Simulation summary

PET-OMAD-S (machine-learned potential) gives TaMo in R-3m, #166 ((0001)-plane biaxial strain: +4.5%) a volume of 17.1 Å³/atom. DFT-PBE gives ordered Ge0.9Sn0.1 in Imm2, #44 a volume of 25.2 Å³/atom. TPSS gives ordered Hg0.5Zn0.5Te in P3m1, #156 a volume of 32.7 Å³/atom. Measurements on unstrained BaTiO3 (R3m) find a volume of 12.84 Å³/atom (diffraction). CHGNet 0.3.0+D3(BJ) (machine-learned potential) predicts that rhombohedral barium metatitanate ((10-10)-plane biaxial strain: -0.8%) has a volume of 13.1 Å³/atom. DFT-PBEsol gives TaNbN2 in P3m1 (at 5 GPa) a volume of 12.6 Å³/atom. DFT-PBEsol gives CsAsO2 in P63/mmc a volume of 16.4 Å³/atom. In experiments on unstrained Ba2MgWO6 (Fm-3m), the volume is 13.32 Å³/atom (diffraction). CHGNet 0.3.0 (machine-learned potential) predicts that double perovskite Ba2MgWO6 in Fm-3m (+0.8% biaxial strain in the (001) plane) has a volume of 14.0 Å³/atom. DFT-PBEsol gives AuAg7InSn in Pm (-0.8% uniaxial strain along [001]) a volume of 18.1 Å³/atom. In experiments on unstrained Ta2O5 (Pmmm), the volume is 12.73 Å³/atom (diffraction). DFT-PBEsol predicts that ditantalum pentoxide (Ta2O5) in C2/m, #12 (ε_[010] = +1.6%, uniaxial) has a volume of 17.6 Å³/atom. DFT-PBEsol predicts that WTaCN in Pm, #6 ((001)-plane biaxial strain: +3%) has a volume of 11.0 Å³/atom. DFT-PBE gives Sc2AlIn3N6 in P1, #1 (at 7.5 GPa) a volume of 13.8 Å³/atom. DFT-r2SCAN predicts that YSc4InN6 in Amm2, #38 ((001)-plane biaxial strain: -1.2%) has a volume of 14.2 Å³/atom. PET-OMat-S (machine-learned potential) gives Pb2FeTaO6 in P4/mmm (remark: not the ground state) a volume of 13.2 Å³/atom. r2SCAN+rVV10+SOC gives Mo6BC3 in Amm2, #38 a volume of 11.0 Å³/atom. PET-MAD-S 1.6+D3(BJ) (machine-learned potential) gives InGaS2 in P63mc (-1.5% biaxial strain in the (0001) plane) a volume of 23.3 Å³/atom. DFT-PBEsol predicts that Mg3ZnO4 in Pm-3m has a volume of 9.4 Å³/atom.